Calculated properties

Calculations on orthorhombic As1 La4 P1 Te2 (Pmm2) with optB88-vdW yield a calculated band gap Eg of 0.00 eV.
Calculations on CuGaO2 (Pna21) (-2.4% uniaxial strain along [001]) with HSE06 hybrid DFT yield a calculated band gap Eg of 1.34 eV. Experiment gives CuGaO2 (Pna21) an optical gap of 1.47 eV (at an unstated temperature, by diffuse reflectance, on a powder).
Calculations on monoclinic Fe5 Pt3 (C2/m) with GGA-PBEsol yield a calculated band gap Eg of 0.00 eV.
Calculations on triclinic C30H36Br2N2O4 (P-1) (at 0.5 GPa) with HSE06+D3(BJ) yield a calculated band gap Eg of 2.51 eV.